Sr2FeTaO6 [P21/c], (11-1) surface
functional: learned potential, on a structure that it relaxed and DFT didn't
MLIP adsorption energy of H (MLIP-relaxed structure, no DFT relaxation): -0.14 eV

CaN2Sn [No. 33]
functional: hybrid DFT (HSE06)
theoretical minimum direct energy gap: 2.53 eV
theoretical SOC-corrected band gap: 2.53 eV
calculated density: 4.72 g cm⁻³
energy relative to competing phases: -24 meV/atom
expt.: CaN2Sn (R-3m): band gap = 2.3 eV (UV-vis diffuse reflectance)

Ag2Ga2S3Se [No. 5]
functional: hybrid DFT (HSE06)
theoretical minimum direct energy gap: 2.03 eV

Ag2NdZn3 [No. 191]
functional: DFT (r2SCAN)
remark: 4f levels left out
theoretical band-gap energy: 0.0 eV

CuF6Li3 [No. 148]
functional: r2SCAN+U+rVV10
calculated density: 3.36 g cm⁻³
energy relative to competing phases: 12 meV/atom

Cr3Ga2Mn [No. 123]
functional: DFT (r2SCAN)
remark: 54% if the elements aren't told apart
Wulff area fraction of the main facet family: 27 %

LaRh3PtB [P6/mmm]
functional: DFT (r2SCAN)
theoretical band-gap energy: 0.0 eV

Sc2Zn3Ga3 [Pmmm], interstitial Be
functional: DFT (r2SCAN)
single-atom beryllium binding energy in the host: -0.21 eV
V(host + one Be atom) − V(host): 6.1 Å^3
change in the cell's net magnetic moment due to a single beryllium interstitial: 0.00 μ_B